Calculated properties

1. (100) WSnCdO6 surface (P4_2nm), film 9.7 angstroms in thickness: HISS calculated band-gap energy 4.6 eV
2. NiPt5, (010)-oriented slab, thickness t ≈ 12 Å: vdW-DF2 calculated band-gap energy 0.0 eV
3. (110) SrBaTe2 surface (P4/mmm), film 17.0 angstroms in thickness: DFT (LDA) calculated band-gap energy 1.6 eV
4. AlVO4 (Cmcm): hybrid DFT (HSE06) calculated band-gap energy 4.7 eV
5. (100) AuCuRb2Cl2Br4 surface (I4/mmm), film 11.1 angstroms in thickness: hybrid DFT (HSE06) calculated band-gap energy 1.1 eV
6. (11-20) PdSrSb surface (P-6m2), film 4.5 angstroms in thickness: hybrid DFT (HSE06) calculated band-gap energy 0.0 eV
7. WSSe (Pmma): HSE12s calculated band-gap energy 1.3 eV [experiment: WSSe (P3m1): optical gap = 1.9 eV (film, 1 layer, 0 K, photoluminescence)]
8. HfTiTaPd (P4mm), (110) surface, 9.1 Å film: DFT (r2SCAN) calculated band-gap energy 0.0 eV
9. Ga3RhIr2Mg3 (P-62m): DFT (r2SCAN) calculated band-gap energy 0.0 eV
10. (11-20) AlAuTi surface (P6_3/mmc), film 4.4 angstroms in thickness: HSE12s calculated band-gap energy 0.0 eV
11. (010) Ge2STe surface (P2_1/m), film 6.0 angstroms in thickness: hybrid DFT (HSE06) calculated band-gap energy 1.3 eV
12. CoRuLaB2 (I-4m2): hybrid DFT (HSE06) calculated band-gap energy 0.0 eV
13. (001) Ti2HfSb surface (Cmcm), film 7.8 angstroms in thickness: hybrid DFT (HSE06) calculated band-gap energy 0.0 eV
14. (101) Zn2La3Sr surface (P4/mmm), film 10.9 angstroms in thickness: hybrid DFT (HSE06) calculated band-gap energy 0.0 eV
15. SbGaO3 (Cm): HLE17 calculated band-gap energy 3.2 eV
16. PbSnS2 (C2/m), (010) surface, 4.1 Å film: hybrid DFT (HSE06) calculated band-gap energy 2.1 eV [experiment: bulk PbSnS2 (Pnma): optical gap = 1.05 eV]
17. monoclinic AlNbO4 (C2/m), (001) surface, 18.5 Å film: HSE06@PBE calculated band-gap energy 5.3 eV
18. Rb (elemental rubidium) (I4/mmm), (001) face, film 10.7 angstroms in thickness: r2SCAN+SOC calculated band-gap energy 0.0 eV [experiment: bulk Rb (phase not stated): band gap = 0 eV (a metal, no gap)]
19. K2SnSeTe (P21/m): evGW0@PBEsol calculated band-gap energy 1.8 eV
20. Ga2InAl5Te2Se6 (Pm): HSE06+D3(BJ) calculated band-gap energy 1.2 eV
21. (100) MnInF3 surface (Ama2), film 4.1 angstroms in thickness: r2SCAN+rVV10 (remark: not the ground state) calculated band-gap energy 3.0 eV
22. (10-11) SrAs2O6 surface (P6_3/mcm), film 3.9 angstroms in thickness: hybrid DFT (HSE06) calculated band-gap energy 5.4 eV
23. (100) Sn6Au2Pd surface (C2/m), film 5.0 angstroms in thickness: HSE12s calculated band-gap energy 0.0 eV
24. Fe2Co3Ga (P-3m1), (10-10) surface, 3.4 Å film: r2SCAN+rVV10 calculated band-gap energy 0.0 eV
25. (110) Fe2Sc3Mg surface (P4/mmm), film 11.0 angstroms in thickness: HSE12s calculated band-gap energy 0.0 eV
26. Si6CGe5 (C2): HISS calculated band-gap energy 1.0 eV
27. NaBH3 (P-1): DFT (r2SCAN) calculated band-gap energy 5.2 eV
28. AuPtNb10 (P-1): HSE03 calculated band-gap energy 0.0 eV
29. (110) CuRhYLa surface (F-43m), film 12.3 angstroms in thickness: r2SCAN+SOC calculated band-gap energy 0.0 eV
30. (11-20) PdPt2Ge4 surface (R-3m), film 7.9 angstroms in thickness: hybrid DFT (HSE06) calculated band-gap energy 0.0 eV
31. (100) Si2CSn surface (Fmm2), film 5.5 angstroms in thickness: DFT (LDA) calculated band-gap energy 0.3 eV
32. (110) SnGe2Se2Te surface (Cmc2_1), film 11.4 angstroms in thickness: hybrid DFT (HSE06) calculated band-gap energy 1.2 eV